First-principles data

| Formula | Space group | Case | Method | Remark | Result | expt. |
|---|---|---|---|---|---|---|
| Hf₃NbTc₂Ge₃ | Amm2 | - | r2SCAN with the coupling to phonons | - | linear specific heat coefficient at the r2SCAN level 29.81 mJ/(mol K²) | - |
| LaAuSn₃ | I4mm | - | DFT-r2SCAN | - | calculated band gap 0.00 eV | - |
| Sc₃Be₈P₈ | P-3m1 | - | r2SCAN, at 300 K with vibrations | - | vibrationally corrected r²SCAN volume at room temperature 14.98 Å³/atom | - |
| Au₃Pb₂Bi | P3m1 | - | DFT-r2SCAN | - | net magnetic moment μ 0.00 μ_B/atom | - |
| Ag₂Te₃ | Fdd2 | - | DFT-HSE06 | - | calculated band gap 0.29 eV | - |
| CdZr(BO₃)₂ | R-3 | - | DFT-r2SCAN | - | largest principal effective mass of holes 2.19 m_e; separation ΔE between the top valence band and the next lower band at the hole band edge 0.64 eV; smallest splitting between the lowest and next conduction bands near the conduction band minimum 0.49 eV; smallest energy separation to the next band among states near the valence band maximum 0.49 eV; energy of the lowest opposite-spin conduction state above the conduction band minimum 0.00 eV; absolute VBM offset between spin channels 0.00 eV | - |
| RbClF | I4/mmm | - | DFT-r2SCAN | - | ρ_calc 3.13 g/cm3; decomposition energy ΔEd (compound minus competing phases) -21 meV/atom; E_coh per atom 2.98 eV/atom | - |
| BaRh | Cmcm | - | DFT-r2SCAN | - | plasma energy ħω_p (r2SCAN) 3.05 eV; 300 K resistivity of 8-nm-wide square nanowires calculated with the r²SCAN functional 20.3 uOhm cm; ρph(77 K) from Ziman's formula with r2SCAN 6.79 uOhm cm; phonon-limited (1/ρ)(dρ/dT) at room temperature from r2SCAN 0.34 % per K; τ_Drude (300 K, r2SCAN) 17.6 fs; resistivity ratio of the least conductive to the most conductive direction at the r2SCAN level 6.8 | - |
| BaSnS₂ | P2₁/c | - | r2SCAN+rVV10 | - | largest principal effective mass of holes 2.00 m_e; separation ΔE between the top valence band and the next lower band at the hole band edge 0.53 eV; smallest splitting between the lowest and next conduction bands near the conduction band minimum 0.25 eV; smallest energy separation to the next band among states near the valence band maximum 0.32 eV; energy of the lowest opposite-spin conduction state above the conduction band minimum 0.00 eV; absolute VBM offset between spin channels 0.00 eV | - |
| CaZnGe | P-6m2 | - | DFT-r2SCAN | - | net magnetic moment μ 0.00 μ_B/atom | - |
| Na₂PtSe₂ | Cmc2₁ | - | r2SCAN+rVV10 | without LO-TO splitting | highest optical phonon frequency at Γ 234 cm⁻¹ | - |
| K₂CaZn₂Te₄ | C2/m | - | r2SCANh | - | calculated band gap 2.19 eV | - |
| CaNiN | P42/mmc | - | r2SCAN+rVV10 | - | volume 14.4 Å³/atom | volume = 14.98 Å³/atom (diffraction) |
| CaB2O4 | Pbcn | - | r2SCAN+rVV10 with independent particles and HSE06's gap, at 589 nm | - | double refraction at 589 nm (if that is longer than the direct-gap wavelength) 0.107; sub-direct-gap refractive index n(589 nm) 1.65 | - |
| Tl₂GeF₆ (thallium hexafluorogermanate) | Fm-3m | - | DFT-HSE06 | - | calculated minimum direct band gap 6.03 eV | - |
| Li₂HgO₂ | I4/mmm | - | r2SCAN+rVV10 | - | net magnetic moment μ 0.00 μ_B/atom | - |
| KTaW₂O₉ | P3m1 | - | DFT-r2SCAN | - | net magnetic moment μ 0.00 μ_B/atom | - |
| Zr2N2ICl | R-3m | - | r2SCAN+rVV10 | - | CBM effective mass 0.84 m_e | - |
| InSbTe₂ | R-3m | - | DFT-r2SCAN | - | volume 32.1 Å³/atom | - |
| Lu₂ZrO₅ | I-4m2 | - | DFT-r2SCAN | - | maximum thickness-mode coupling k_t² for longitudinal bulk acoustic waves 13.5 %; e33,max 3.68 C/m²; dh 0.0 pC/N; maximum thickness-shear electromechanical coupling coefficient k² 75.4 % | - |
| YSn4Sb5 | R-3m | - | DFT-r2SCAN | - | formation energy -0.19 eV/atom | - |
| Cs₃AgGe₄ | Pmmn | temperature: 300 | Boltzmann equation in PET-MAD, on a structure that the potential relaxed and DFT didn't | - | direction-averaged lattice thermal conductivity at room temperature from the phonon BTE with a machine-learning interatomic potential 0.28 W/m·K; maximum directional lattice thermal conductivity κ_lat at room temperature (BTE with MLIP force constants) 0.34 W/m·K; min. principal κL (300 K, BTE, MLIP) 0.24 W/m·K; ratio of maximum to minimum directional lattice thermal conductivity at room temperature from the Boltzmann transport equation with a machine learning interatomic potential 1.41; isotopically pure mean κL at room temperature (MLIP, BTE) 0.28 W/m·K; average phonon linewidth-to-frequency ratio at room temperature from the Boltzmann transport equation with a machine-learned interatomic potential 7.5 % | - |
| SrHf₂N₃ | P-3m1 | - | DFT-r2SCAN | - | formation energy -1.72 eV/atom | - |
| LiHSe (lithium hydrogen selenide) | R3m | - | DFT-PBE | - | calculated band gap 2.83 eV | - |